Computed values

| Formula | Space group | Case | Theory | Remark | Cell volume per atom [Å³/atom] | measured |
|---|---|---|---|---|---|---|
| ordered In0.5Ga0.25Al0.25N | P3m1, #156 | at 6 GPa | GFN1-xTB (tight binding) | - | 14.0 | - |
| Fe2Pt3Ni3 | P4mm | -2% uniaxial strain along [001] | GGA-PBEsol | - | 12.5 | - |
| VSi | Cmmm | - | GGA-PBE | - | 13.0 | - |
| TaZr2W4Al | P4/mmm, #123 | - | r2SCAN meta-GGA | - | 17.4 | - |
| WSe3 (tungsten triselenide) | Pm-3m, #221 | - | GGA-PBE | - | 30.1 | - |
| Pb3SiC2 | P3m1, #156 | - | rVV10 | - | 21.5 | - |
| Ge | Ia-3 | - | GGA-PBEsol | - | 21.5 | Ge (Fd-3m): volume 22.64 Å³/atom (298 K, diffraction) |
| AgGaSe2 | Ama2 | - | GGA-PBEsol | - | 24.7 | AgGaSe2 (I-42d): volume 24.26 Å³/atom (diffraction) |
| GaAlNP | P3m1, #156 | - | GGA-PBEsol | - | 15.4 | - |
| 1T-platinum(IV) selenide | P-3m1, #164 | - | rev-vdW-DF2 | - | 20.6 | volume 20.18 Å³/atom (diffraction) |
| ordered Ca0.5Sr0.5TiO3 | P4/mmm, #123 | at 3 GPa | SevenNet-0 (machine-learned potential) | - | 11.8 | - |
| PbZn3Se2Te2 | Cm, #8 | +1.2% (010) biaxial strain | SevenNet-l3i5+D3(BJ) (machine-learned potential) | - | 28.3 | - |
| Ba3BPO3 | P63/mmc | -1% biaxial strain in the (0001) plane | r2SCAN meta-GGA | - | 22.2 | unstrained Ba3BPO3 (P63/mmc): volume 22.13 Å³/atom (diffraction) |
| TaNb2C3 | Immm, #71 | +0.5% (001) biaxial strain | SevenNet-0 (machine-learned potential) | - | 11.4 | - |
| NbAs (niobium monoarsenide) | I41md, #109 | - | GGA-PBE | - | 17.9 | volume 17.39 Å³/atom (diffraction) |
| M-yttrium orthotantalate | C2/c, #15 | - | MACE-MPA-0 (machine-learned potential) | - | 12.7 | YTaO4 (P2/c): volume 12.25 Å³/atom (diffraction) |
| ordered Cd0.5Zn0.5Se | P3m1, #156 | - | PET-OMat-S (machine-learned potential) | - | 26.7 | - |
| Pb4SnS4Se | R3m, #160 | -2.4% (11-20) biaxial strain | GGA-PBE | - | 26.4 | - |
| Nb2TiVO8 | Cmm2, #35 | - | GGA-PBEsol | - | 10.9 | - |
| Au2Cl3 | R-3c, #167 | - | DFT-LDA | doubtful | 21.4 | - |
| γ-TiCu | P4/nmm | - | GGA-PBE | - | 14.4 | volume 14.22 Å³/atom (diffraction) |
| ordered In0.75Al0.25Sb | Pm, #6 | - | GGA-PBE | - | 34.8 | - |
| NbAsBr | P3m1, #156 | - | PBE+D3(BJ) | - | 21.1 | - |
| hexagonal lanthanum sesquioxide | P-3m1, #164 | -2% axial strain in the [1-100] direction | GGA-PBE | - | 16.6 | unstrained La2O3 (Ia-3): volume 18.62 Å³/atom (diffraction) |